{"formula": "SnO2", "sg": "P42/mnm, No. 136", "case": "keeping the RuO2 lattice", "xc": "LDA", "remark": "without LO-TO splitting", "highest zone-center phonon [cm⁻¹]": 997, "lab value": "unstrained SnO2 (rutile, P42/mnm): highest zone-centre phonon = 779.5 cm⁻¹ (powder, 80 K, Raman spectroscopy)"}
{"formula": "GaAl2P2As", "sg": "P3m1, No. 156", "xc": "PBEsol", "remark": "without LO-TO splitting", "highest zone-center phonon [cm⁻¹]": 438}
{"formula": "GaBP2", "sg": "P3m1, No. 156", "case": "+1% uniaxial strain parallel to [0001]", "xc": "PET-MAD-S 1.6 (machine-learned potential)", "remark": "without LO-TO splitting", "highest zone-center phonon [cm⁻¹]": 701}
{"formula": "Pb5SSe4", "sg": "R-3m, No. 166", "xc": "PET-OMat-S (machine-learned potential)", "remark": "without LO-TO splitting", "highest zone-center phonon [cm⁻¹]": 196}
{"formula": "La4Mn3CoSi4", "sg": "Pmm2, No. 25", "xc": "MACE-MPA-0 (machine-learned potential)", "remark": "without LO-TO splitting", "highest zone-center phonon [cm⁻¹]": 302}
{"formula": "MgSiN2", "sg": "R-3m", "xc": "PBEsol", "remark": "without LO-TO splitting", "highest zone-center phonon [cm⁻¹]": 764, "lab value": "MgSiN2 (wurtzite-derived orthorhombic, Pna21): highest zone-centre phonon = 1026 cm⁻¹ (powder, Raman)"}
{"formula": "GaAl3N4", "sg": "P-4m2", "case": "-2.4% biaxial strain in the (110) plane", "xc": "r2SCAN", "remark": "without LO-TO splitting", "highest zone-center phonon [cm⁻¹]": 852}
{"formula": "4H-Ge", "case": "-1% isotropic strain within the (0001) plane", "xc": "PET-OMAD-S (machine-learned potential)", "remark": "without LO-TO splitting", "highest zone-center phonon [cm⁻¹]": 290, "lab value": "unstrained Ge (diamond, Fd-3m): highest zone-centre phonon = 300.6 cm⁻¹ (Raman)"}
{"formula": "CdInGaS4", "sg": "P222", "xc": "PBEsol", "remark": "without LO-TO splitting", "highest zone-center phonon [cm⁻¹]": 334}
{"formula": "YNbCS", "sg": "R3m, No. 160", "xc": "PET-OMat-S (machine-learned potential)", "remark": "without LO-TO splitting", "highest zone-center phonon [cm⁻¹]": 489}
{"formula": "2H-ScCuO2", "sg": "P63/mmc", "case": "+1.6% biaxial strain in the (0001) plane, other dimensions held", "xc": "PBE", "remark": "without LO-TO splitting", "highest zone-center phonon [cm⁻¹]": 691}
{"formula": "CdZrCSe", "sg": "P3m1, No. 156", "xc": "PET-OMAD-S+D3(BJ) (machine-learned potential)", "remark": "without LO-TO splitting", "highest zone-center phonon [cm⁻¹]": 698}